Relaxed structures from a DFT study of Mo on Zr's site in ZrO2 (P21/c)

They can include metastable forms and reference structures, such as a clean host or a free molecule. Learned potentials proposed many of the starting structures, and made any amorphous part.

A periodic cell (MoO48Zr23, charge +1, net moment 1 μB), relaxed in DD-RSH-CAM with forces of up to 0.22 eV/Å left:
72
Lattice="6.0144 -5.2253 -5.2696 6.0144 5.2253 -5.2696 3.4302 0 10.5104" pbc="T T T"
O 8.589 0.932 -7.146
Zr 10.247 -0.247 -6.793
Zr 7.343 -2.83 -6.393
Zr 7.378 2.386 -6.374
O 9.04 -1.729 -6.006
O 10.952 1.285 -5.437
O 6.224 -1.274 -5.134
O 11.373 -1.275 -5.129
O 6.308 4.023 -5.042
O 8.058 -3.609 -4.457
O 8.151 1.668 -4.511
Zr 9.803 2.827 -4.19
Zr 9.855 -2.384 -4.146
Zr 12.099 0.224 -3.753
Zr 6.934 0.217 -3.743
O 8.61 -0.959 -3.4
O 5.454 -3.944 -2.833
O 5.386 1.346 -2.768
O 10.537 1.335 -2.798
O 5.779 -1.363 -2.501
O 10.961 -1.348 -2.509
O 5.815 3.914 -2.496
O 7.659 -4.338 -1.966
O 2.547 0.924 -1.85
O 7.711 0.912 -1.878
O 12.872 0.93 -1.891
Zr 4.237 -0.217 -1.532
Zr 9.398 -0.228 -1.542
Zr 14.556 -0.216 -1.544
Zr 6.493 -2.817 -1.109
Zr 6.512 2.389 -1.114
O 3.048 -1.698 -0.766
O 8.192 -1.71 -0.787
O 8.191 3.542 -0.784
O 10.101 1.271 -0.16
O 4.933 1.275 -0.137
O 5.369 -1.277 0.132
O 10.518 -1.275 0.121
O 7.292 -3.561 0.714
O 12.434 1.685 0.735
O 7.271 1.696 0.753
Zr 8.959 -2.388 1.085
Zr 8.964 2.838 1.096
Zr 6.07 0.227 1.511
Zr 11.225 0.223 1.508
Mo 0.947 0.28 1.533
O 2.452 -0.901 1.821
O 7.743 -0.931 1.853
O 12.902 -0.939 1.87
O 7.763 4.302 1.862
O 9.664 -3.877 2.487
O 4.494 1.333 2.487
O 9.672 1.336 2.474
O 4.848 -1.338 2.743
O 10.085 -1.338 2.753
O 10.087 3.886 2.775
O 6.834 0.917 3.385
Zr 3.375 -0.217 3.737
Zr 8.53 -0.212 3.718
Zr 5.632 -2.84 4.145
Zr 5.658 2.391 4.167
O 7.328 -1.698 4.477
O 7.378 3.532 4.503
O 4.081 1.266 5.109
O 9.246 1.294 5.108
O 9.273 -3.98 5.157
O 4.505 -1.271 5.393
O 6.417 1.707 6.028
Zr 8.091 -2.385 6.333
Zr 8.128 2.858 6.372
Zr 5.217 0.227 6.78
O 6.894 -0.917 7.11

A periodic cell (MoO48Zr23, net moment 2 μB), relaxed in DD-RSH-CAM with forces of up to 0.20 eV/Å left:
72
Lattice="6.0144 -5.2253 -5.2696 6.0144 5.2253 -5.2696 3.4302 0 10.5104" pbc="T T T"
O 8.559 0.912 -7.125
Zr 10.257 -0.217 -6.803
Zr 7.359 2.398 -6.37
Zr 7.363 -2.855 -6.347
O 9.049 -1.713 -6.04
O 10.95 1.279 -5.413
O 6.223 -1.273 -5.124
O 11.372 -1.271 -5.146
O 6.254 3.971 -5.128
O 8.119 -3.548 -4.491
O 8.128 1.698 -4.5
Zr 9.8 -2.404 -4.169
Zr 9.8 2.847 -4.176
Zr 12.081 0.219 -3.751
Zr 6.927 0.229 -3.743
O 8.618 -0.91 -3.414
O 5.369 -3.897 -2.774
O 10.53 1.345 -2.786
O 5.375 1.357 -2.772
O 5.791 -1.341 -2.498
O 10.947 -1.342 -2.505
O 5.817 3.913 -2.519
O 7.681 -4.296 -1.949
O 2.551 0.914 -1.867
O 7.699 0.917 -1.87
O 12.862 0.921 -1.882
Zr 4.235 -0.218 -1.533
Zr 9.39 -0.222 -1.542
Zr 14.559 -0.22 -1.543
Zr 6.489 -2.833 -1.116
Zr 6.501 2.401 -1.118
O 3.054 -1.712 -0.786
O 8.189 -1.703 -0.786
O 8.188 3.545 -0.789
O 10.093 1.272 -0.157
O 4.947 1.273 -0.148
O 5.367 -1.271 0.131
O 10.514 -1.274 0.126
O 7.282 -3.552 0.73
O 7.272 1.702 0.751
O 12.415 1.698 0.752
Zr 8.96 -2.393 1.09
Zr 8.965 2.845 1.085
Zr 6.071 0.23 1.51
Zr 11.219 0.22 1.515
Mo 0.894 0.223 1.569
O 2.553 -0.889 1.824
O 7.75 -0.926 1.846
O 12.909 -0.922 1.848
O 7.757 4.303 1.856
O 9.661 -3.886 2.493
O 4.512 1.339 2.484
O 9.662 1.341 2.473
O 10.089 3.884 2.748
O 4.894 -1.334 2.753
O 10.083 -1.345 2.758
O 6.838 0.914 3.386
Zr 3.368 -0.211 3.709
Zr 8.533 -0.227 3.72
Zr 5.634 -2.838 4.15
Zr 5.644 2.39 4.153
O 7.334 -1.709 4.473
O 7.342 3.533 4.482
O 4.075 1.271 5.109
O 9.234 1.274 5.102
O 9.25 -3.985 5.174
O 4.506 -1.268 5.384
O 6.409 1.706 6.019
Zr 8.121 2.86 6.346
Zr 8.104 -2.4 6.351
Zr 5.216 0.227 6.775
O 6.903 -0.913 7.1

A periodic cell (MoO48Zr23, charge -1, net moment 1 μB), relaxed in DD-RSH-CAM with forces of up to 0.13 eV/Å left:
72
Lattice="6.0144 -5.2253 -5.2696 6.0144 5.2253 -5.2696 3.4302 0 10.5104" pbc="T T T"
O 8.542 0.898 -7.11
Zr 10.249 -0.22 -6.799
Zr 7.347 2.418 -6.365
Zr 7.342 -2.877 -6.346
O 9.045 -1.713 -6.038
O 10.959 1.256 -5.405
O 6.23 3.977 -5.163
O 11.37 -1.288 -5.133
O 6.231 -1.248 -5.125
O 8.091 -3.546 -4.492
O 8.123 1.712 -4.492
Zr 9.767 -2.422 -4.176
Zr 9.838 2.824 -4.173
Zr 12.072 0.206 -3.755
Zr 6.921 0.231 -3.743
O 8.618 -0.907 -3.411
O 5.376 1.347 -2.778
O 10.514 1.335 -2.784
O 5.339 -3.887 -2.744
O 5.815 -1.338 -2.501
O 10.942 -1.347 -2.503
O 5.8 3.863 -2.483
O 2.553 0.9 -1.87
O 7.7 0.913 -1.86
O 12.83 0.904 -1.886
O 7.742 -4.286 -1.841
Zr 4.239 -0.235 -1.539
Zr 9.393 -0.225 -1.537
Zr 14.567 -0.192 -1.543
Zr 6.494 -2.842 -1.124
Zr 6.49 2.383 -1.103
O 3.058 -1.724 -0.792
O 8.196 -1.699 -0.781
O 8.189 3.532 -0.784
O 10.09 1.271 -0.15
O 4.944 1.256 -0.147
O 5.381 -1.283 0.124
O 10.521 -1.268 0.129
O 7.266 -3.526 0.766
O 7.271 1.698 0.767
O 12.409 1.707 0.765
Zr 8.967 -2.393 1.091
Zr 8.964 2.846 1.09
Zr 6.067 0.217 1.516
Zr 11.214 0.226 1.52
Mo 0.967 0.124 1.714
O 7.767 -0.911 1.844
O 12.909 -0.909 1.844
O 7.757 4.31 1.842
O 2.682 -0.935 1.857
O 9.683 -3.9 2.438
O 4.52 1.33 2.482
O 9.66 1.352 2.478
O 10.098 3.889 2.733
O 4.981 -1.35 2.77
O 10.078 -1.349 2.757
O 6.849 0.925 3.385
Zr 3.413 -0.234 3.73
Zr 8.535 -0.23 3.731
Zr 5.651 2.398 4.143
Zr 5.648 -2.842 4.151
O 7.308 -1.674 4.479
O 7.325 3.551 4.476
O 9.092 -3.83 4.969
O 4.104 1.274 5.106
O 9.231 1.282 5.105
O 4.502 -1.265 5.383
O 6.432 1.711 6.015
Zr 8.141 -2.433 6.34
Zr 8.127 2.879 6.338
Zr 5.237 0.225 6.765
O 6.92 -0.92 7.097

A periodic cell (MoO48Zr23, charge -3, net moment 1 μB), relaxed in DD-RSH-CAM with forces of up to 0.12 eV/Å left:
72
Lattice="6.0144 -5.2253 -5.2696 6.0144 5.2253 -5.2696 3.4302 0 10.5104" pbc="T T T"
O 8.538 0.876 -7.1
Zr 10.302 -0.23 -6.77
Zr 7.356 -2.915 -6.369
Zr 7.34 2.402 -6.357
O 9.044 -1.735 -6.012
O 10.909 1.234 -5.354
O 6.178 3.934 -5.174
O 6.229 -1.257 -5.141
O 11.351 -1.333 -5.092
O 8.051 -3.583 -4.545
O 8.113 1.697 -4.497
Zr 9.858 2.807 -4.176
Zr 9.693 -2.467 -4.126
Zr 12.06 0.187 -3.763
Zr 6.908 0.228 -3.745
O 8.59 -0.915 -3.39
O 5.229 -3.864 -2.766
O 5.361 1.325 -2.783
O 10.51 1.322 -2.774
O 10.9 -1.365 -2.467
O 5.819 -1.346 -2.532
O 5.791 3.821 -2.464
O 8.156 -3.671 -2.08
O 2.564 0.875 -1.899
O 7.7 0.942 -1.893
O 12.833 0.932 -1.927
Zr 4.248 -0.281 -1.553
Zr 9.374 -0.231 -1.508
Zr 14.555 -0.211 -1.528
Zr 6.531 -2.937 -1.18
Zr 6.468 2.35 -1.082
O 3.056 -1.757 -0.814
O 8.143 -1.555 -0.655
O 8.152 3.514 -0.745
O 4.932 1.212 -0.163
O 10.08 1.26 -0.152
O 5.369 -1.31 0.114
O 10.53 -1.284 0.151
O 7.324 -3.639 0.672
O 7.296 1.623 0.741
O 12.406 1.668 0.738
Zr 8.98 -2.407 1.073
Zr 8.962 2.836 1.087
Zr 6.074 0.164 1.504
Zr 11.237 0.21 1.534
O 2.695 -0.955 1.776
O 7.736 -1.011 1.917
O 12.907 -0.944 1.875
O 7.72 4.252 1.88
Mo 1.044 0.216 2.03
O 9.69 -3.94 2.412
O 4.614 1.315 2.432
O 9.666 1.321 2.474
O 10.08 -1.375 2.749
O 10.08 3.868 2.748
O 4.972 -1.357 2.752
O 6.901 0.932 3.364
Zr 3.213 -0.167 3.602
Zr 8.538 -0.263 3.732
Zr 5.609 -2.826 4.142
Zr 5.653 2.353 4.132
O 7.269 -1.653 4.506
O 7.271 3.58 4.505
O 9.06 -3.801 4.902
O 4.127 1.281 5.098
O 9.224 1.262 5.106
O 4.498 -1.314 5.417
O 6.455 1.66 5.988
Zr 8.142 -2.447 6.323
Zr 8.134 2.878 6.33
Zr 5.23 0.197 6.727
O 6.901 -0.962 7.1

A periodic cell (MoO48Zr23, charge -4), relaxed in DD-RSH-CAM with forces of up to 0.19 eV/Å left:
72
Lattice="6.0144 -5.2253 -5.2696 6.0144 5.2253 -5.2696 3.4302 0 10.5104" pbc="T T T"
O 8.502 0.845 -7.087
Zr 10.386 -0.201 -6.81
Zr 7.383 -2.912 -6.362
Zr 7.338 2.388 -6.365
O 9.073 -1.757 -6.035
O 10.904 1.246 -5.309
O 6.245 -1.264 -5.155
O 6.148 3.897 -5.238
O 11.39 -1.332 -5.097
O 8.038 -3.529 -4.53
O 8.088 1.722 -4.483
Zr 9.812 2.854 -4.159
Zr 9.697 -2.457 -4.149
Zr 12.051 0.207 -3.777
Zr 6.907 0.219 -3.747
O 8.602 -0.904 -3.403
Mo 6.947 -4.884 -3.102
O 5.354 1.309 -2.79
O 10.498 1.347 -2.759
O 5.038 -3.799 -2.671
O 10.901 -1.353 -2.47
O 5.843 -1.328 -2.541
O 5.848 3.776 -2.501
O 8.243 -3.662 -2.03
O 2.569 0.862 -1.896
O 7.698 0.936 -1.893
O 12.832 0.936 -1.935
Zr 4.259 -0.294 -1.556
Zr 9.376 -0.234 -1.509
Zr 14.557 -0.221 -1.547
Zr 6.537 -2.965 -1.231
Zr 6.47 2.35 -1.09
O 3.035 -1.747 -0.808
O 8.145 -1.537 -0.653
O 8.18 3.477 -0.739
O 4.938 1.218 -0.176
O 10.084 1.247 -0.147
O 5.333 -1.285 0.123
O 10.541 -1.293 0.155
O 7.349 -3.662 0.662
O 7.298 1.61 0.749
O 12.411 1.655 0.729
Zr 8.975 -2.418 1.058
Zr 8.964 2.825 1.088
Zr 6.068 0.163 1.502
Zr 11.251 0.204 1.547
O 2.641 -0.891 1.811
O 7.728 -1.027 1.916
O 12.942 -0.933 1.851
O 7.727 4.251 1.869
O 9.699 -3.951 2.407
O 4.632 1.328 2.42
O 9.653 1.312 2.47
O 10.08 -1.391 2.741
O 10.09 3.858 2.726
O 4.957 -1.352 2.758
O 6.901 0.919 3.374
Zr 3.194 -0.17 3.629
Zr 8.54 -0.278 3.725
Zr 5.605 -2.828 4.145
Zr 5.646 2.352 4.122
O 7.274 -1.66 4.503
O 7.249 3.576 4.486
O 9.062 -3.823 4.899
O 9.219 1.24 5.103
O 4.147 1.265 5.107
O 4.514 -1.328 5.423
O 6.463 1.659 5.989
Zr 8.17 -2.467 6.313
Zr 8.144 2.868 6.316
Zr 5.242 0.187 6.725
O 6.918 -0.968 7.094
